Calculated properties

Calculations on ordered In0.4Ga0.2Al0.4P [I-4m2, No. 119] (+2.25% shear strain between [110] and [001]) with BLYP yield an energy difference ΔE with respect to the unstrained lattice of 1.924 meV per atom and a τ of 1.138 GPa.
With PBEsol, we obtain for ZrIrCoAl [F-43m] a near-Fermi-level density of states (DOS, window half-width ≈ 0.2 eV) of 0.373 states/eV per atom, a mean Fermi speed of 3.738 10⁵ m/s, a spin polarization near the Fermi level of 61.96 %, an arithmetic mean of the Voigt and Reuss shear moduli of 77.48 GPa, a Young's modulus (Voigt–Reuss–Hill average) of 205.7 GPa and a single-crystal elastic constant C11 of 273.1 GPa.
With r2SCAN, we obtain for HgSnSe [Cmme, No. 67] (at 6 GPa) an a of 5.735 angstrom, a cell parameter along the b axis of 5.878 angstrom, a length of lattice vector c of 8.542 angstrom, a ρ_calc of 9.188 g/cc, an average nearest-neighbor distance of 2.790 angstrom and a smallest first-neighbour distance of mercury of 2.867 angstrom.
Calculations on Sr2IrRuFe2Pb4 [C222, No. 21] with PBEsol+DMFT yield a largest long-lived d-shell local moment in the paramagnetic state of 2.315 μB and a largest instantaneous d-shell magnetic moment of 2.589 μB.
Calculations on ordered BeSe0.4Te0.6 [I-4m2, No. 119] (at 3 GPa) with r2SCAN yield an a of 3.823 angstrom, a length of lattice vector c of 26.84 angstrom, a ρ_calc of 4.960 g/cc, an average nearest-neighbor distance of 2.323 angstrom, a smallest first-neighbour distance of beryllium of 2.261 angstrom and a distance from Be to its farthest first-shell neighbor of 2.392 angstrom.
With r2SCAN50, we obtain for CsYZnSe3 [Cmcm, No. 63] a calculated min. direct gap of 5.635 eV. In experiments on it, the band gap is 2.29 eV ((001) face, optical).
With PET-OMAD-S (machine-learned potential), we obtain for ScCu2Ga [P4/mmm, No. 123] a single-crystal elastic constant C44 of 33.46 GPa, a VRH Poisson's ratio of 0.376, a vL (polycrystal) of 4.389 km s⁻¹, a vt (polycrystal) of 1.955 km s⁻¹ and a Debye temperature derived from elastic moduli of 266.8 K.
Calculations on ε-Bi2O3 [Pccn] (-1.5% biaxial strain in the (100) plane) with DD-r2SCANH yield a calculated band-gap energy of 3.77 eV. Experimentally, unstrained Bi2O3 (monoclinic alpha (JCPDS 71-2274), P21/c) has a band gap of 2.79 eV (powder, UV-vis diffuse reflectance).
Calculations on HfZrAuZn [P4mm, No. 99] with PET-OMat-S (machine-learned potential) yield a formation energy from the elements of -0.35 eV atom⁻¹.
Calculations on Au2CrInO4 [C2/m, No. 12] with optB86b-vdW+U (remark: not the ground state) yield a highest spin moment of any atom of 2.953 μB.
Calculations on Cs2AgAuTiS4 [C222, No. 21] (at 1.5 GPa) with r2SCAN yield an a of 5.878 angstrom, a cell parameter along the b axis of 13.61 angstrom, a length of lattice vector c of 5.987 angstrom, a ρ_calc of 5.179 g/cc, an average nearest-neighbor distance of 2.603 angstrom and a smallest first-neighbour distance of silver of 2.541 angstrom.
With PBEsol, we obtain for Mg2Hg3Zn3S8 [P3m1] a calculated band-gap energy of 0.44 eV.
With HSE06, we obtain for Nb4Ir4Ga2BiSb [I-4, No. 82] a ρ_calc of 11.73 g/cc, an average nearest-neighbor distance of 2.590 angstrom, an a of 6.112 angstrom, a length of lattice vector c of 12.21 angstrom and a mean distance between the iridium site and the 8 closest atoms of 2.646 angstrom.
Calculations on Sc2Ti3Ir [R-3m] with HISS yield a volume of 18.9 Å³ per atom.
With PBEsol on HSE06 bands with spin–orbit coupling, we obtain for ordered AlP0.75As0.25 [P-4m2, No. 115] (+1% biaxial strain in the (001) plane) (remark: doubtful) a 300 K electron mobility averaged over x, y and z of 554.6 cm²/Vs, an electron mobility perpendicular to the strained plane at 300 K of 514.2 cm²/Vs, a directionally averaged hole mobility at 300 K of 127.3 cm²/Vs, a mean in-plane hole mobility at 300 K (plane of strain) of 127.0 cm²/Vs and a component of the hole mobility tensor normal to the strained plane at 300 K of 127.9 cm²/Vs.
Calculations on CaIrSn [P4/nmm, No. 129] (-1.5% biaxial strain in the (001) plane) with LDA yield a calculated band-gap energy of 0.00 eV.
Calculations on ordered Cd0.5Hg0.5S0.5Te0.5 [R3m, No. 160] (-2.4% biaxial strain in the (10-10) plane) with HISS yield a calculated band-gap energy of 0.19 eV.
Calculations on HfIrPtAu [Pmmm, No. 47] with vdW-DF3-opt1 yield a formation energy from the elements of -0.77 eV atom⁻¹.
With PET-OMat-S (machine-learned potential), we obtain for BaCu3O4 [Cmmm, No. 65] (+3% biaxial strain in the (010) plane) a wavenumber of the lowest-lying optical phonon at the Brillouin zone centre (negative if imaginary) of 85.15 cm⁻¹.
With PBEsol, we obtain for ordered Cd0.2Mg0.4Zn0.4S0.4Te0.6 [Cm, No. 8] an arithmetic mean of the Voigt and Reuss shear moduli of 17.85 GPa, a Young's modulus (Voigt–Reuss–Hill average) of 47.76 GPa, a highest Γ-point phonon frequency of the simulation cell of 343.2 cm⁻¹, an alloy formation enthalpy from the Cm parent compounds CdZn4S2Te3 and CdMg4S2Te3 of 26.25 meV per atom, a VRH Poisson's ratio of 0.338 and a vL (polycrystal) of 3.999 km s⁻¹.
Calculations on ordered Cd0.2Zn0.8Se [I-4m2, No. 119] (on the lattice of MgZn4Se5) with PBEsol+D3(BJ)+U yield a calculated band-gap energy of 1.23 eV. Experiment gives Cd0.2Zn0.8Se (alloy, zincblende, F-43m) a band gap of 2.37 eV (film, 300 K, spectroscopic ellipsometry).
Calculations on V5Au [Cmmm, No. 65] with HSE06 yield a Debye temperature derived from elastic moduli of 404.3 K.
With PBEsol, we obtain for NaVCl3 [P63/mmc] (remark: not the ground state; doubtful: it relaxed to a cell whose proportions differ from the given one's by over 8%) a wavenumber of the lowest-lying optical phonon at the Brillouin zone centre (negative if imaginary) of -85.07 cm⁻¹.
With r2SCAN50, we obtain for CaMn3O6 [R3] a volume of 10.5 Å³ per atom. In experiments on CaMn3O6 (P21/c), the volume is 10.85 Å³/atom (diffraction).